Relaxed structures from a DFT study of α-Ga2O3 (R-3c) with Sn on 1.56% of the Ga sites (6.5×10²⁰ cm⁻³); periodic array of neutral dopants, at the undoped r2SCAN lattice

They can include metastable forms, forms that only their symmetry keeps from distorting, and reference structures, such as a clean host or a free molecule. Many lattices were held, and may come from another functional.

A doped cell (63 Ga, 96 O and 1 Sn atoms), relaxed in r2SCAN on the undoped crystal's lattice:
160
Lattice="9.971 5.7568 4.4812 -9.971 5.7568 4.4812 0 -11.5135 4.4812" pbc="T T T"
O 0.754 -1.568 1.12
O -1.735 0.13 1.118
O 0.981 1.44 1.121
Ga -0.001 0.002 1.943
Ga 0.006 -2.877 2.531
Ga -2.49 1.444 2.532
Ga 2.489 1.437 2.548
O -0.753 -7.329 3.359
O 1.723 -5.608 3.367
O -0.976 -4.319 3.357
O -3.252 -3.001 3.372
O 1.738 -3.005 3.36
O -0.747 -1.309 3.358
O 4.229 -1.31 3.362
O -3.474 0.008 3.351
O 1.513 -0.001 3.362
O -0.755 1.31 3.359
O 4.23 1.31 3.359
O -3.248 3.012 3.359
O 1.737 3.01 3.362
O 6.721 3.008 3.359
O -5.976 4.296 3.367
O 4.006 4.317 3.359
Ga -0.003 -5.763 4.193
Ga -2.477 -1.423 4.161
Ga 2.493 -1.44 4.184
Ga -4.979 2.879 4.193
Ga 0 2.879 4.182
Ga 4.986 2.878 4.186
Ga -2.446 -4.321 4.742
Ga -5.006 0.042 4.742
Ga -0.002 -8.636 4.777
Ga 2.491 -4.311 4.781
Ga 0.01 0.004 4.775
Ga 4.986 -0.002 4.778
Ga -7.483 4.313 4.781
Ga -2.491 4.316 4.777
Ga 2.491 4.318 4.778
Ga 7.48 4.319 4.778
O -1.735 -8.766 5.599
O 3.24 -8.766 5.609
O 0.758 -7.068 5.6
O -1.505 -5.759 5.599
O 3.473 -5.755 5.602
O -4.18 -4.507 5.58
O 0.755 -4.448 5.602
O 5.742 -4.448 5.602
O -1.744 -2.739 5.607
O 3.25 -2.747 5.601
O -3.978 -1.367 5.58
O 0.981 -1.44 5.601
O 5.966 -1.441 5.6
O -6.727 -0.141 5.607
O -1.726 -0.12 5.603
O 3.25 -0.128 5.603
O -9.214 1.57 5.601
O -4.231 1.577 5.599
O 0.757 1.571 5.598
O 5.739 1.57 5.602
O -6.496 2.878 5.602
O -1.511 2.88 5.599
O 3.475 2.88 5.602
O 8.457 2.878 5.603
O -4.229 4.19 5.6
O 0.755 4.189 5.6
O 5.742 4.185 5.602
O -6.724 5.885 5.602
O -1.738 5.886 5.602
O 3.25 5.885 5.603
O -3.999 7.189 5.609
O 0.981 7.194 5.601
Ga -2.481 -7.199 6.423
Ga 2.487 -7.188 6.434
Sn -4.986 -2.878 6.432
Ga 0.007 -2.883 6.424
Ga 4.987 -2.878 6.424
Ga -7.478 1.448 6.424
Ga 2.492 1.442 6.413
Ga 7.476 1.437 6.413
Ga -2.496 1.451 6.423
Ga -4.989 5.748 6.434
Ga -0.001 5.755 6.424
Ga 4.989 5.756 6.413
Ga -4.981 -5.833 7.026
Ga 0.002 -5.755 7.021
Ga 4.985 -5.753 7.029
Ga -7.547 -1.405 7.026
Ga -2.429 -1.397 7.026
Ga 2.491 -1.445 7.012
Ga 7.481 -1.444 7.013
Ga -4.988 2.879 7.021
Ga -0.006 2.878 7.013
Ga 4.986 2.878 7.01
Ga -2.489 7.194 7.029
Ga 2.489 7.2 7.012
O -0.981 -7.194 7.84
O -8.232 -5.888 7.841
O -3.247 -5.881 7.841
O 1.737 -5.886 7.843
O 6.724 -5.888 7.843
O -0.756 -4.185 7.841
O 4.228 -4.188 7.843
O -8.455 -2.883 7.841
O 1.514 -2.881 7.841
O 6.497 -2.879 7.84
O -0.733 -1.566 7.848
O 4.226 -1.577 7.84
O -3.254 0.129 7.841
O 1.733 0.126 7.838
O 6.729 0.127 7.832
O -5.969 1.438 7.841
O -0.985 1.438 7.841
O -3.251 2.748 7.84
O 1.731 2.744 7.832
O -0.757 4.448 7.84
O -3.475 5.756 7.843
O 1.507 5.764 7.84
O -0.755 7.067 7.843
O 4.228 7.071 7.838
O 1.734 8.765 7.841
O -0.98 10.074 7.843
O -5.727 -4.229 7.867
O -3.445 -2.846 7.867
O -5.784 -1.561 7.867
O 4.012 1.438 7.853
O 4.225 4.441 7.853
Ga 4.992 -0.022 8.642
Ga 2.47 4.323 8.642
Ga -7.495 -4.327 8.683
Ga -2.476 -4.327 8.683
Ga 2.492 -4.318 8.665
Ga 7.479 -4.318 8.663
Ga -4.986 0.019 8.683
Ga -0.004 0.006 8.674
Ga -2.494 4.317 8.663
Ga 0 8.636 8.665
Ga 2.467 1.4 9.224
Ga 0.007 -2.88 9.262
Ga 4.984 -2.889 9.256
Ga -2.492 1.442 9.258
Ga -0.009 5.764 9.256
Ga -4.986 -2.878 9.363
O 5.968 -4.32 10.079
O -1.735 -3.009 10.083
O 3.247 -3.008 10.082
O -4.226 -1.301 10.09
O 0.756 -1.308 10.083
O 5.745 -1.323 10.084
O -1.515 0 10.081
O 3.485 0.002 10.088
O 0.75 1.304 10.08
O -1.739 3.008 10.08
O 3.173 2.995 10.061
O 0.967 4.322 10.084
O -1.739 5.627 10.079
Ga -2.483 -1.438 10.915
Ga 2.485 -1.443 10.905
Ga -0.009 2.87 10.904
Ga 0 -0.002 11.502
O -0.754 1.568 12.321
